Measurements on Ca2N (R-3m) find a bulk modulus of 45 GPa (synchrotron powder XRD in a diamond-anvil cell at room temperature). When dicalcium nitride (R-3m) is calculated with LAK, the K_0 is 37 GPa.
Experimentally, CdS (P63mc) has a bulk modulus of 60.7 GPa. When zinc-blende cadmium(II) sulfide is calculated with r2SCAN0, the K_0 is 64 GPa.
As measured, MnSiO3 (P21/c) has a bulk modulus of 102 GPa (clinopyroxene P21/c). We ran r2SCAN+U, Reuss's bound, as under hydrostatic pressure on manganese metasilicate clinopyroxene and found that its K_0 is 69 GPa.
As measured, CaGeO3 (Pnma) has a bulk modulus of 198 GPa (perovskite, isotropic aggregate). When CaGeO3 perovskite (Pnma) is calculated with rev-vdW-DF2, the K_0 is 176 GPa.
Experimentally, CeOs4P12 (Im-3) has a bulk modulus of 150 GPa (filled skutterudite, LaFe4P12 type, x-ray diffraction). When skutterudite CeOs₄P₁₂ is calculated with DFT (PBE), the K_0 is 176 GPa.
In experiments on Ca3Al2Si3O12 (Ia-3d), the bulk modulus is 169 GPa (garnet, adiabatic). When Ca3Al2Si3O12 (Ia-3d) is calculated with revPBE+D3, the K_0 is 159 GPa.
When Cr2GeC (P63/mmc) is measured, the bulk modulus is 182 GPa (MAX phase). When chromium germanium carbide MAX phase (P6₃/mmc) is calculated with BLYP, the K_0 is 153 GPa.
Experiment gives Mg2Si (Fm-3m) a bulk modulus of 57 GPa. When cubic magnesium silicide is calculated with vdW-DF-cx, the K_0 is 54 GPa.